Within HSE06, NaSi2N3 [Cmc21] is found to have a calculated direct band gap of 5.83 eV.
Within PBEsol, CaHPO₄ [C2, monoclinic] is found to have a formation energy from the elements of -2.5 eV atom⁻¹. Measurements on CaHPO4 (monetite, P-1) find a formation enthalpy of -1814.4 kJ/mol (298 K).
ZrO2: monoclinic ZrO2 with 2 N and 3 H added, in charge state +1, structure b1c75f was studied in our DFT code (PBEsol), where its total energy change from the initial state equals -1.07 eV.
BaMgH4 [Cmcm] was studied in r2SCAN, where its calculated E_gap equals 2.8 eV.
Within r2SCAN, Li₂CdCl₄ [Cmmm, orthorhombic] is found to have a self-trapping energy E_ST of a hole of 0.71 eV and a depth of the hole polaron level of 2.64 eV.
PdPS [C2/c] was studied in r²SCAN+rVV10, where its net magnetic moment μ equals 0.0 μB per atom.
Within r2SCAN, Si: the Si(001) surface with 1 N, 1 O and 1 Si added, structure aa0050 is found to have a total energy change from the initial state of -1.28 eV.
Within r2SCAN, the (110) face of Mg₁₀Pd₉Au₂ [I4/mmm, tetragonal] is found to have a workfunction of 4.2 eV.
Li₃MgAlTe₂Se₂ [P2₁/c, monoclinic] was studied in r²SCAN+rVV10, where its net magnetic moment μ equals 0.0 μB per atom.
Within PBE, BaNi [P6₃/mmc, hexagonal] is found to have a density ρ of 5.86 g cm⁻³, a formation energy with respect to competing phases of 13 meV/atom, a cohesive energy of 3.31 eV atom⁻¹ and a Fermi-level density of states of 0.59 per eV per atom.
EuMg₂N₂ [P3̄m1, trigonal] was studied in PBEsol, where its Hubbard-I f-to-conduction-band excitation energy equals 0.6 eV.
Within r2SCAN, LiCaAu [F4̄3m, cubic] is found to have a density ρ of 5.21 g cm⁻³, a formation energy with respect to competing phases of 152 meV/atom, a cohesive energy of 2.84 eV atom⁻¹ and a Fermi-level density of states of 0.38 per eV per atom.
AlGeSe [R3̄m, rhombohedral] was studied in r²SCAN+D4, where its formation energy with respect to competing phases equals 13 meV/atom.
Within r2SCAN, ScAlO₃ [P6₃cm, hexagonal] is found to have a net magnetic moment μ of 0.0 μB per atom.
D022 VNi₃ was studied in PBE, where its mean atomic volume equals 11 A^3/atom. Experiment gives it a volume of 11.14 Å³/atom (diffraction).
Within PBE, Sr₂ScSn₂ [Cmmm, orthorhombic] is found to have a formation energy from the elements of -0.6 eV atom⁻¹.
Within r2SCAN, RbCuH₂ [R3̄m, rhombohedral] is found to have a net magnetic moment μ of 0.0 μB per atom.
Ac₂ZnGeO₆ [Fm3̄m, cubic] was studied in r2SCAN, where its net magnetic moment μ equals 0.0 μB per atom.
Within r2SCAN, ErPtIn [P6̄2m, hexagonal] (remark: 4f moments left out) is found to have a net magnetic moment μ of 0.0 μB per atom.
Within VASP (PBEsol with hybrid band edges), beryllium-doped GaAs with a dopant concentration of 10^20.5 cm⁻³, grown at 900 °C and anion share 0.7 is found to have a log₁₀(p/cm⁻³) of 20.26 and a dopant supersaturation of 0.00708 eV.
Within r2SCAN, Th₂Sb₂N [P3̄m1, trigonal] is found to have a formation energy from the elements of -0.7 eV atom⁻¹.
Within HSE06+D3, ilmenite TiSnO₃ is found to have a net magnetic moment μ of 0.0 μB per atom.
The (100) face of FeCoGeAs [P2₁/c, monoclinic] was studied in RPBE, where its energy of hydrogen adsorption with the revised Perdew–Burke–Ernzerhof (RPBE) functional equals -0.11 eV, its energy of oxygen adsorption with the revised Perdew–Burke–Ernzerhof (RPBE) functional equals 0.79 eV and its difference in energy of adsorption (H minus O) at the GGA-RPBE level equals -0.89 eV.
the defect complex in monoclinic HfO₂ formed by adding 1 Si and removing 1 Hf and 2 O (q = +2, structure 496616) was studied in our DFT code (PBEsol), where its total energy change from the initial state equals 0.34 eV.
Within HSE06, with the vacuum from r²SCAN+rVV10, the (0001) face of Ca₃Pb₂Bi₂O₁₂ [R3̄, rhombohedral] is found to have a HSE06-calculated ionization energy (IE) of 8.56 eV and an E_vac − E_C (HSE06) of 5.87 eV.
CsCl-type ZrZn was studied in r2SCAN, where its density ρ equals 7.09 g cm⁻³, its formation energy with respect to competing phases equals -30 meV/atom, its cohesive energy equals 3.90 eV atom⁻¹ and its Fermi-level density of states equals 0.16 per eV per atom.
CuGaSe2, doped with 10^18.8 cm⁻³ Li, grown at 950 °C with anion share 1 and copper share 0.5 was studied in HSE (33% exact exchange) defect energies with mass action, where its log₁₀(p/cm⁻³) equals 19.82, its log10 of the compensating charge density in e/cm³ equals 19.19 and its dopant supersaturation equals -0.745 eV.
Within VASP (PBEsol with hybrid band edges), cadmium-doped GaSe with a dopant concentration of 10^16.5 cm⁻³, grown at 530 °C and anion share 1 is found to have a log₁₀(p/cm⁻³) of 16.04, an acceptor ionization energy of 0.177 eV, a log10 of the compensating charge density in e/cm³ of 15.33 and a dopant supersaturation of 0.133 eV.
Within r²SCAN+rVV10, ThTe [Fm-3m] is found to have a net magnetic moment μ of 0.0 μB per atom.
Within r²SCAN+rVV10, Cs₂Pt₅GaP₂ [P4/mmm, tetragonal] is found to have a net magnetic moment μ of 0.0 μB per atom.
Rb₂NaVO₄ [P2₁/m, monoclinic] was studied in r2SCAN, where its calculated E_gap equals 4.4 eV.
The (001) face of KCoO₂ [P4/nmm, tetragonal] was studied in r²SCAN+rVV10, where its ionization energy equals 3.0 eV.